[PET-OMat-S (machine-learned potential)] C15 NbCo2 [Fd-3m], +3% biaxial strain in the (001) plane: volume = 13.1 Å³/atom [experiment: unstrained NbCo2 (Fd-3m): volume = 12.95 Å³/atom (diffraction)]
[DFT-PBEsol] phenacite-type germanium(IV) nitride, +0.5% biaxial strain in the (0001) plane: lattice constant a = 8.097 Å, lattice constant c = 3.078 Å, density = 5.206 g/cm³, mean distance to the nearest neighbour = 1.842 Å, shortest distance from Ge to its first shell of neighbours = 1.841 Å, longest distance from Ge to its first shell of neighbours = 1.856 Å [experiment: unstrained Ge3N4 (P63/m): a = 8.038, c = 3.074 Å (powder); unstrained Ge3N4 (hexagonal): density = 5.25 g/cm³ (powder, 298 K)]
[DFT-r2SCAN] Si8C7Ge [P3m1]: density of states within about 0.4 eV of the Fermi level = 0.104 states/eV per atom
[DFT-PBEsol] NbW [Pm-3m]: density = 13.98 g/cm³, mean distance to the nearest neighbour = 2.774 Å, lattice constant a = 3.203 Å, mean distance from the W site to its 8 nearest neighbours = 2.774 Å
[PBE+D3(BJ)] AlB7N8 [Pmm2]: volume = 9.6 Å³/atom
[HSE06@PBE] Hf2ZrS6, sheet, +1% biaxial strain in its plane: electron affinity = 4.73 eV
[DFT-r2SCAN] Si3GeO8 [P1]: volume = 17.5 Å³/atom
[GFN1-xTB (tight binding)] Ge5Si [Imm2], -2% uniaxial strain along [100] (remark: doubtful: the gap is so narrow that the bands may be crossed or inverted): calculated band gap = 0.09 eV